{"formula": "Al1 Co1 Ru1", "sg": "I4mm, No. 107", "xc": "MACE-MPA-0 (machine-learned potential)", "VRH shear modulus G [GPa]": 79.49, "Hill-averaged Young's modulus [GPa]": 203.4, "c11 [GPa]": 238.9, "c12 [GPa]": 80.28, "c13 [GPa]": 138.9, "c33 [GPa]": 188.1}
{"formula": "Mn1 Pd6 V1", "sg": "P4/mmm, No. 123", "case": "at 10 GPa", "xc": "r2SCAN", "average volume per atom [A^3/atom]": 14}
{"formula": "As2 B1 In3 P2", "sg": "Cmm2, No. 35", "xc": "PET-OMat-S (machine-learned potential)", "VRH shear modulus G [GPa]": 33.54, "Hill-averaged Young's modulus [GPa]": 85.87, "isotropic Poisson ratio (VRH)": 0.280, "theoretical Vickers hardness (Hv, empirical model) [GPa]": 5.065, "polycrystalline longitudinal elastic wave velocity vl [km s⁻¹]": 4.668, "vt (polycrystal) [km s⁻¹]": 2.580}
{"formula": "Ti2GaN MAX phase", "case": "+1.6% uniaxial strain along [1-100], other dimensions held", "xc": "HSE06", "calculated E_gap [eV]": 0.0}
{"formula": "Mg1 Mn1 Se2", "sg": "P-4m2, No. 115", "case": "-1% biaxial strain in the (001) plane", "xc": "PET-OMat-S (machine-learned potential)", "average volume per atom [A^3/atom]": 26}
{"formula": "Re2 V1", "sg": "Fd-3m, No. 227", "case": "on the lattice of VMn2", "xc": "PBEsol", "incompressibility [GPa]": 847}
{"formula": "O6 Sn1 V2", "sg": "P-31m, No. 162", "case": "spins ferromagnetic", "xc": "PBEsol", "DOS near EF (about ±0.4 eV) [states/eV per atom]": 0.497, "electron spin polarization in an energy window around EF [%]": 61.60, "largest atomic spin magnetic moment [Bohr magnetons]": 0.680}
{"formula": "BeZnPb2As4", "sg": "Ama2", "xc": "HSE06", "remark": "doubtful: it includes the strain energy of another functional's geometry", "formation energy from the elements [eV/atom]": -0.1}
{"formula": "As4 Ga3 In3 P2", "sg": "P3m1, No. 156", "xc": "LDA", "calculated E_gap [eV]": 0.0}
{"formula": "Br6 Os1 Tl1", "sg": "R-3m, No. 166", "case": "+1.5% uniaxial strain along [11-20]", "xc": "optB88-vdW", "largest atomic spin magnetic moment [Bohr magnetons]": 1.619}
{"formula": "cesium hydride", "sg": "Fm-3m, No. 225", "case": "on the lattice of RbH", "xc": "PBEsol", "VRH shear modulus G [GPa]": 9.24, "Hill-averaged Young's modulus [GPa]": 23.57, "c11 [GPa]": 48.13, "c12 [GPa]": 2.12, "c44 [GPa]": 4.47}
{"formula": "Y3PbC", "sg": "Pm-3m", "case": "+0.8% biaxial strain in the (110) plane", "xc": "r2SCAN", "density [g/cc]": 6.743, "average nearest-neighbour interatomic distance [Å]": 2.662, "minimum first-shell coordination distance d_min of Y [Å]": 2.459, "maximum first-shell Y–neighbour separation r_max [Å]": 2.474, "(110) out-of-plane strain [%]": -0.389}
{"formula": "As1 Cu1 O1 Pd1", "sg": "P4/nmm, No. 129", "xc": "vdW-DF3-opt2", "DOS near EF (about ±0.2 eV) [states/eV per atom]": 0.535}
{"formula": "Ag1 Ge2 P3", "sg": "Cc, No. 9", "xc": "PET-MAD-S 1.6 (machine-learned potential)", "remark": "without LO-TO splitting", "highest optical phonon frequency at Γ [1/cm]": 380}
{"formula": "O9 P2 Ti2", "sg": "P21/c, No. 14", "case": "+0.8% uniaxial strain along [010]", "observed": "unstrained O9 P2 Ti2 (P-1): volume = 14.88 Å³/atom (diffraction)", "xc": "HSE06", "average volume per atom [A^3/atom]": 16}
{"formula": "Pt1 S1 Se1", "sg": "R3m, No. 160", "case": "R3m order with 12% unlike pairs", "xc": "r²SCAN-L", "remark": "doubtful: it includes the strain energy of another functional's geometry", "formation energy from the elements [eV/atom]": -0.4}
{"formula": "In2ZrC", "sg": "P63/mmc", "xc": "r2SCAN", "average volume per atom [A^3/atom]": 19}
{"formula": "Cu1 O1 Pd3", "sg": "Pm-3m, No. 221", "xc": "PBEsol+DMFT", "calculated E_gap [eV]": 0.0}
{"formula": "plutonium monoantimonide", "sg": "P4/mmm, No. 123", "xc": "PET-OMat-S (machine-learned potential)", "lowest optical-branch frequency at the BZ center (negative for an imaginary mode) [1/cm]": 90.60}
{"formula": "Cd1 S8 Zn7", "sg": "P3m1, No. 156", "xc": "PBEsol", "calculated E_gap [eV]": 1.6}
{"formula": "Al1 As1 B3 P3", "sg": "Pmm2, No. 25", "xc": "r2SCAN", "formation energy from the elements [eV/atom]": -0.3}
{"formula": "Bi1 Ni2 Sn1", "sg": "P3m1, No. 156", "xc": "r2SCAN", "DOS near EF (about ±0.4 eV) [states/eV per atom]": 0.518}
{"formula": "Co1 Pt2", "sg": "I4/mmm, No. 139", "case": "+2% biaxial strain in the (001) plane", "xc": "r2SCAN", "total magnetic moment per atom [μ_B/atom]": 0.9}
{"formula": "Ca1 F4 In2", "sg": "I4/mmm, No. 139", "xc": "LDA", "formation energy from the elements [eV/atom]": -2.8}